Na2Mg(SO4)2·4H2O (P21/c): theory against experiment

Static dielectric constant. Calculations give 5.5 with r²SCAN. Measurements give 6.5 (astrakhanite).

Volume. Calculations give 9.57 Å³/atom with r²SCAN+rVV10 and 9.8 Å³/atom with r²SCAN. Measurements give 9.98 Å³/atom (diffraction).

Density. Calculations give 2.27 g/cm³ with r²SCAN and 2.32 g/cm³ with r²SCAN+rVV10. In the lab it is 2.23 g/cm³ (blödite), 2.25 g/cm³ (bloedite), 2.274 g/cm³ (bloedite, calculated from X-ray cell) and 2.251 g/cm³ (bloedite, natural, Ischl, especially pure).